Crystal & Space group & System & Functional & Remark & Result & experimental value \\
\hline
cubic Cs$_2$NaFeCl$_6$ & - & - & BEEF-vdW & without LO-TO splitting & highest zone-center phonon frequency 259 cm-1 & highest zone-centre phonon = 299.7 cm⁻¹ (single crystal, 110 K, polarised Raman scattering) \\
PbVO3Cl & Pnma & on the r2SCAN+rVV10 structure & CAM-B3LYP & - & calculated band gap 6.08 eV & band gap = 2.25 eV (powder, diffuse reflectance) \\
B20 CoSi & P213 & - & optB86b-vdW & - & formation energy -0.60 eV/atom & formation enthalpy = -24 kcal/mol (FeSi type) \\
Rb3Ta2AsS11 & Cc & - & HSEsol & - & formation energy -0.96 eV/atom & - \\
Nb$_2$SnC MAX phase & - & - & revPBE+D3 & - & lattice constant a 3.204 Å; lattice constant c 13.732 Å & a = 3.227, c = 13.874 Å (synchrotron powder X-ray diffraction) \\
La$_4$InSbS$_9$ & #92 & - & r2SCAN+rVV10, corrected for spin-orbit coupling & - & formation energy -1.90 eV/atom & - \\
spinel CdCr$_2$S$_4$ & #227 & - & HSE06+D3 & D3 may have made this false; of the electrons alone, at long wavelengths & refractive index 2.71; birefringence 0.000 & refractive index = 3.57 (polycrystal, at 633 nm, hot-pressed) \\
rock salt LaP & - & structure relaxed at the r²SCAN level & G0W0@HSE06 & - & calculated least direct gap 0.59 eV & - \\
Cr$_3$Si & #223 & - & vdW-DF2 & - & elastic constant C33 422 GPa; elastic constant C44 120 GPa; elastic constant C66 120 GPa & C44 = 129 GPa \\
Cs$_2$CuCl$_4$ & #62 & - & optB86b-vdW & - & elastic constant C33 27.7 GPa; elastic constant C44 2.2 GPa; elastic constant C66 4.4 GPa & - \\
1T-VSe$_2$ & #164 & - & optB88-vdW & - & isotropic shear modulus 24.8 GPa; isotropic Young's modulus 60.9 GPa; isotropic Poisson's ratio 0.230; elastic constant C11 114 GPa; elastic constant C12 17.0 GPa; elastic constant C13 18.6 GPa & - \\
LaSbS$_2$Br$_2$ & #14 & - & RPBE & it relaxed far from the starting structure & calculated least direct gap 2.44 eV & - \\
antifluorite K2O & Fm-3m & - & AM05 & - & lattice constant a 6.394 Å & a = 6.449 Å (antifluorite) \\
CrAs & Pnma & - & BEEF-vdW & - & bulk modulus 70 GPa & - \\
tetragonal Na$_3$SbS$_4$ & - & - & vdW-DF3-opt2 & - & volume 22.7 Å³/atom & volume = 23.39 Å³/atom (diffraction) \\
zinc blende HgSe & #216 & - & r2SCAN meta-GGA & - & volume 29.5 Å³/atom & volume = 27.98 Å³/atom (diffraction) \\